## β-indium monoselenide, ε_biax = -4.5% in the (0001) plane, all other strains zero
PET-OMAD-S+D3(BJ) (machine-learned potential) results
remark: without LO-TO splitting
highest-frequency Γ mode without LO–TO splitting: 254 cm^-1
experiment: unstrained InSe (P63/mmc): highest zone-centre phonon 227 cm⁻¹ (micro-Raman at room temperature)

## Bi6 Pb1 Te10 (space group R3̄m, #166), biaxial ε∥ = -1.5%, (0001) plane
PBE+D3(BJ) results
volume: 33.0 Å3/atom
experiment: unstrained Bi6 Pb1 Te10 (R-3m): volume 33.75 Å³/atom (diffraction)

## GaAl2P2As (space group Imm2)
GGA-PBEsol results
remark: doubtful
CBM effective mass: 0.33 m0

## lithium gallium telluride, isolated sheet
GGA-PBEsol results
remark: doubtful
density of states within about 0.2 eV of the Fermi energy: 0.288 states/eV per atom

## Al1 O6 Sn2 Ta1 (space group P4/mmm, #123)
GGA-PBEsol results
volume: 12.0 Å3/atom

## Fe1 Mn1 O6 Y2 (space group P6̄m2, #187), pressurized to 16 GPa
GGA-PBEsol results
remark: not the ground state
volume: 11.2 Å3/atom

## F1 Li2 Mn1 O2 (space group Cc, #9), biaxial ε∥ = +2%, (001) plane
GGA-PBEsol results
maximum distance from O to its first-shell neighbors: 2.311 angstrom
lattice strain Δd/d0 of the (001) planes: -0.931 %

## Mo1 Se4 W1, isolated sheet
SevenNet-l3i5 (machine-learned potential) results
E_f: -0.53 eV atom⁻¹

## Hg1 Mg5 Se2 Te4 (space group P3m1, #156)
PET-MAD-S 1.6 (machine-learned potential) results
isotropic shear modulus μ (Hill approximation): 13.23 GPa
polycrystalline Young's modulus (Hill): 35.69 GPa
C11: 58.50 GPa
C12: 31.94 GPa
C13: 26.76 GPa
C33: 65.46 GPa

## V3N5 (space group Cmcm), on the lattice of Ta3N5
GGA-PBEsol results
mean nearest-neighbour (NN) spacing: 1.783 angstrom
average V-site bond length (6 nearest neighbors): 2.066 angstrom

## Ga1 O3 Sc1 (space group R3c, #161)
HSE results
calculated minimum direct band gap: 5.260 eV

## Al1 Ga3 O6 (space group Cm, #8)
r2SCAN+D3(BJ) results
calculated minimum direct band gap: 3.478 eV
experiment: Al0.5Ga1.5O3 (alloy, monoclinic beta, C2/m): band gap 5.15 eV (film, XPS energy loss onset)

## S1 Se3 Sn2 (space group P3̄m1, #164)
LDA (VWN) results
remark: doubtful: the k-points may have missed a band edge, or a crossing of bands
calculated band gap Eg: 0.55 eV

## Cd1 Pb3 S5 Sn1 (space group I4mm, #107)
PET-OMAD-S (machine-learned potential) results
remark: without LO-TO splitting
highest-frequency Γ mode without LO–TO splitting: 262 cm^-1

## PbSiC2 (space group P-4m2)
r2SCAN+rVV10 results
E_f: 0.68 eV atom⁻¹

## FePdAgIn (space group F-43m)
GGA-PBEsol results
unit-cell parameter a: 6.335 angstrom
density: 10.06 g/cm³
mean nearest-neighbour (NN) spacing: 2.743 angstrom
shortest Ag–X distance (X in the first shell): 2.743 angstrom
maximum distance from Ag to its first-shell neighbors: 2.743 angstrom

## Ge1 Si13 (space group R3m, #160)
MACE-MPA-0 (machine-learned potential) results
volume: 20.6 Å3/atom

## Ga1 In1 S1 Te1 (space group Pm, #6), ε_biax = +2.4% in the (001) plane, all other strains zero
r²SCAN results
remark: doubtful: the k-points may have missed a band edge, or a crossing of bands
CBM effective mass: 0.37 m0

## Al1 Se3 Y1 (space group P6₃/mmc, #194)
LDA results
remark: doubtful: it includes the strain energy of another functional's geometry
E_f: -1.27 eV atom⁻¹

## Mg2SSe (space group P-4m2), +3.6% biaxial strain in the (001) plane, other dimensions held
LDA results
calculated band gap Eg: 2.50 eV

## B2 PdCu (space group Pm3̄m, #221), pressurized to 12 GPa
revPBE results
volume: 13.1 Å3/atom
experiment: PdCu (Pm-3m) at ambient pressure: volume 13.34 Å³/atom (diffraction)

## PtPdZn2 (space group Pmmm)
PET-OMAD-S (machine-learned potential) results
remark: without LO-TO splitting
highest-frequency Γ mode without LO–TO splitting: 205 cm^-1

## Si3 Sn1 (space group P3m1, #156), in the GeSi₃ lattice
LDA results
D(EF): 0.126 states/eV per atom

## Al1 N3 Ti4 (space group P6₃/mmc, #194), uniaxial strain ε = +1.2% along [112̄0]
GGA-PBE results
volume: 11.5 Å3/atom
experiment: unstrained Al1 N3 Ti4 (P63/mmc): volume 11.33 Å³/atom (diffraction)